Simulation summary

MgTl2N2 (R-3m) | MACE-MPA-0 (machine-learned potential) | V/N 16.1 Å³/atom
CuAu-I-type PtMn | r2SCAN | V/N 14.8 Å³/atom; vs expt.: volume = 14.66 Å³/atom (diffraction)
magnesium zinc oxide MgZn2O3 (Cm, #8) | rigid-ion Morse (force field) | V/N 11.8 Å³/atom
ordered HgS0.6Se0.4 (R3m, #160) | MACE-MPA-0 (machine-learned potential) | V/N 28.7 Å³/atom
3C-metallic silver, at 9 GPa | PBEsol | V/N 15.6 Å³/atom; vs expt.: Ag (Fm-3m) at ambient pressure: volume = 17.05 Å³/atom (293 K, diffraction)
Al3 As2 Ga2 P3 (R3m, #160), +0.75% biaxial strain in the (0001) plane | PBE | V/N 22.2 Å³/atom
titanium nickel oxide Ti3NiO6 (R3, #146) | PBE | V/N 10.4 Å³/atom
lutetium sesquioxide (Lu2O3) (P-3m1, #164) | PBE | V/N 12.5 Å³/atom; vs expt.: Lu2O3 (I213): volume = 14.02 Å³/atom (diffraction)
spinel magnesium chromite, -2.4% uniaxial strain along [111] | SCAN (remark: not the ground state) | V/N 10.3 Å³/atom; vs expt.: unstrained MgCr2O4 (Fd-3m): volume = 10.33 Å³/atom (diffraction)
RhCoCuAl (F-43m) | PBE | V/N 12.6 Å³/atom
zincblende zinc monoselenide (F-43m, #216), +1.2% biaxial strain in the (001) plane | r2SCAN | V/N 22.8 Å³/atom; vs expt.: unstrained ZnSe (F-43m): volume = 22.76 Å³/atom (diffraction)
magnesium titanium oxide Mg3Ti2O7 (Cmc2_1, #36) | SevenNet-0 (machine-learned potential) | V/N 10.4 Å³/atom
beta-tridymite silicon(IV) oxide (P6_3/mmc, #194) | non-SCC DFTB (tight binding) | V/N 16.2 Å³/atom; vs expt.: volume = 15.23 Å³/atom (diffraction)
LaHg2 intermetallic (P6/mmm, #191) | PBEsol | V/N 25.3 Å³/atom; vs expt.: volume = 25.83 Å³/atom (diffraction)
FePtPdNi intermetallic (Pmmm, #47) | SevenNet-l3i5 (machine-learned potential) | V/N 13.7 Å³/atom
cobalt nickel silicide CoNiSi4 (P4/mmm, #123), +1% biaxial strain in the (001) plane | SevenNet-0 (machine-learned potential) | V/N 13.1 Å³/atom
barium lead tin oxide Ba2PbSnO6 (Fm-3m, #225) | MACE-MPA-0 (machine-learned potential) | V/N 15.5 Å³/atom
Al4 As1 P2 Sb1 (Pmm2, #25), at 4 GPa | CHGNet 0.3.0+D3(BJ) (machine-learned potential) | V/N 21.3 Å³/atom
AlN (Fm-3m), at 3 GPa | r2SCAN | V/N 8.2 Å³/atom; vs expt.: AlN (P63mc) at ambient pressure: volume = 10.43 Å³/atom (diffraction)
Gd2RuAgO6 (P21/c) | PBE+U | V/N 13.4 Å³/atom
wurtzite zinc monosulfide (P6_3mc, #186), +1% biaxial strain in the (0001) plane | r2SCAN | V/N 19.8 Å³/atom; vs expt.: unstrained ZnS (P63mc): volume = 19.81 Å³/atom (diffraction)
NbW2MoS8 (P3m1), at 4 GPa | PBE+D3(BJ) | V/N 16.6 Å³/atom
ZrO2 (P42/nmc), +1.5% biaxial strain in the (110) plane | PBEsol | V/N 11.4 Å³/atom; vs expt.: unstrained ZrO2 (P42/nmc): volume = 11.16 Å³/atom (diffraction)
O4 P1 Ta1 (Cmmm, #65) | MACE-MPA-0+D3(BJ) (machine-learned potential) | V/N 10.0 Å³/atom
Nb3Zn intermetallic (Pmm2, #25) | vdW-DF-cx | V/N 16.9 Å³/atom
indium scandium zinc oxide InScZnO4 (R3m, #160), at 8 GPa | LDA | V/N 11.7 Å³/atom
thallium arsenic selenide (Tl3AsSe3) (R3m, #160) | r2SCAN | V/N 30.1 Å³/atom; vs expt.: volume = 28.50 Å³/atom (diffraction)
C5 Si4 Ti1 (R3m, #160), +1% biaxial strain in the (0001) plane | GFN1-xTB (tight binding) | V/N 11.5 Å³/atom
ordered In0.75Al0.25P (Cm, #8), -1.6% uniaxial strain along [001] | vdW-DF-cx | V/N 24.6 Å³/atom
scheelite-type sodium lanthanum double tungstate (I-4, #82), +2% uniaxial strain along [001] | PET-OMat-S (machine-learned potential) | V/N 14.6 Å³/atom
lithium manganese sulfide LiMnS2 (C2/m, #12) | MACE-MPA-0 (machine-learned potential) (remark: not the ground state; doubtful) | V/N 15.7 Å³/atom
As1 Cl1 In1 Sc1 (R3m, #160), at 4 GPa | r2SCAN+rVV10 | V/N 25.7 Å³/atom